{"formula": "RbMgCl3", "sg": "P6_3/mmc", "xc": "a hybrid's calculation of manganese's light (HSE06 ΔSCF on r2SCAN+U's structure, scaled to measurement)", "Mn²⁺ emission energy [eV]": 1.983}
{"formula": "K2BaMg(PO4)2", "sg": "P-3m1", "xc": "a hybrid's calculation of manganese's light (HSE06 ΔSCF on r2SCAN+U's structure, scaled to measurement)", "Mn²⁺ emission energy [eV]": 2.21}